First-principles data

Within r2SCAN meta-GGA, Rh3InC (Pm-3m) is found to have a total magnetic moment per atom of 0.00 Bohr magnetons per atom.

Within r2SCAN meta-GGA, interstitial H in Tb2MgNi2 (P4/mbm) (remark: 4f moments left out) is found to have a binding energy of a single interstitial H atom of 0.60 eV, an effective volume of one added hydrogen atom of -1.2 Å3 and a M$_{tot}$(host cell + one H atom) − M$_{tot}$(host cell) of 0.00 μB.

SmRuSi (No. 129) was studied in r2SCAN meta-GGA, where its atomic volume equals 20.0 Å^3/atom. When SmRuSi (P4/nmm) is measured, the volume is 19.50 Å³/atom (diffraction).

Nd$_{3}$Lu$_{4}$Mg$_{13}$ (No. 99) (pH: 7) was studied in a Pourbaix diagram (r2SCAN, with tabulated energies of ions and oxides), where its ΔG$_{pbx}$ (pH 7, 0 V) equals 4.79 eV per atom, its atomic fraction lost to dissolution or gas evolution at pH 7 and 0 V (excluding O and H) equals 100 % and its volume ratio of oxygen-containing solid products to the parent phase at pH 7 and 0 V equals 0.0.

Within the study of doping limits (r2SCAN+rVV10, against HSE06's band edges), RbYSe$_{2}$ (No. 166) is found to have a p-type dopability limit above the valence band edge of -0.36 eV and an E$_{C}$ − E$_{F}$ at the n-type doping limit of -0.99 eV.

Within r2SCAN meta-GGA, VRe$_{2}$Si$_{2}$ (No. 139) is found to have a formation energy from the elements of -0.45 eV per atom.

Within r2SCAN meta-GGA, SiC: 4H-SiC with 2 Al and 1 C added, and 3 Si removed, in charge state −2, structure 6a46aa is found to have an energy referenced to the starting point of -0.04 eV.

Within r2SCAN+rVV10, Mo$_{2}$SCl$_{2}$ (No. 63) is found to have a total magnetic moment per atom of 0.00 Bohr magnetons per atom.

Within RPBE, the LaRh$_{3}$(0001) surface (No. 166) is found to have an activation barrier E$_{a}$ for N$_{2}$(ads) dissociation calculated with the RPBE functional of 2.19 eV, an activation barrier E$_{a}$ for dissociating gaseous N$_{2}$ on the surface, calculated with the RPBE functional of 1.12 eV, a RPBE dissociative adsorption energy of N$_{2}$ (adjacent fragments) of 0.73 eV, a DFT-RPBE transition state energy for dissociative chemisorption of N$_{2}$ of 1.12 eV and a RPBE molecular adsorption energy of N$_{2}$ of -1.07 eV.

AgCuAl$_{2}$Te$_{4}$ (No. 121) was studied in HSE06+D3, where its formation energy from the elements equals -0.38 eV per atom.

PdSb$_{2}$F$_{14}$ (No. 2) was studied in HSE06 hybrid DFT, where its calculated E$_{g}$^dir equals 2.35 eV.

Within VASP (PBE), Sb dissolved in Ag at 390°C under −1 GPa (remark: positive pressure is hydrostatic tension) is found to have a solute relaxation volume Ω$_{rel}$ of 7.69 Å3, a jump attempt frequency of 1.93 THz, a solute diffusion activation energy of 1.33 eV and a log₁₀ D$_{solute}$ (cm²/s) of -12.01.